First-principles data

compound & symmetry & system & functional & remark & top optical phonon [cm⁻¹] & measured \\
\hline
intermetallic V$_5$Pd$_2$ & I4/mmm & - & PET-OMat-S (machine-learned potential) & without LO-TO splitting & 288 & - \\
intermetallic CoAl$_2$ & Fm$\bar{3}$m & - & PBEsol & without LO-TO splitting & 331 & - \\
intermetallic MnAu$_4$Cd$_3$ & I4/mmm & - & MACE-MPA-0 (machine-learned potential) & without LO-TO splitting & 149 & - \\
BeMgSi$_2$P$_4$ & I$\bar{4}$ & - & PET-OMat-S (machine-learned potential) & without LO-TO splitting & 520 & - \\
HgNiC$_6$N$_6$ & Fm$\bar{3}$m & - & PBEsol & without LO-TO splitting & 2276 & - \\
Ba4AsTe2I & I4/mmm & - & PET-MAD-S 1.6 (machine-learned potential) & without LO-TO splitting & 156 & - \\
Ni4CuIn & F-43m & - & PBEsol & without LO-TO splitting & 402 & - \\
intermetallic Fe$_3$Al$_2$ & Fdd2 & - & MEAM (force field) & without LO-TO splitting & 332 & - \\
Al$_2$MgGeO$_6$ & R3 & - & rigid-ion Morse (force field) & without LO-TO splitting & 886 & - \\
intermetallic Ni$_3$PdInBi & P$\bar{6}$m2 & - & PBEsol & without LO-TO splitting & 213 & - \\
In$_4$GeTe$_3$ & I4/mmm & - & MACE-MPA-0 (machine-learned potential) & without LO-TO splitting & 132 & - \\
intermetallic Pd$_7$Tl & Fm$\bar{3}$m & - & PET-MAD-S 1.6 (machine-learned potential) & without LO-TO splitting & 206 & - \\
NaAlSi & P4/nmm & +2% biaxial strain in the (001) plane & r2SCAN & without LO-TO splitting & 397 & - \\
phenacite-type Zn$_2$GeO$_4$ & - & under uniaxial strain of -1% in the [0001] direction & r2SCAN & without LO-TO splitting & 800 & unstrained Zn2GeO4 (R-3): highest zone-centre phonon 802 cm⁻¹ (micro-Raman) \\
intermetallic Cd$_4$Cu$_3$ & I4/mmm & - & r2SCAN & without LO-TO splitting & 196 & - \\
Li$_5$AsO$_5$ & C2/m & - & MACE-MPA-0 (machine-learned potential) & without LO-TO splitting & 654 & - \\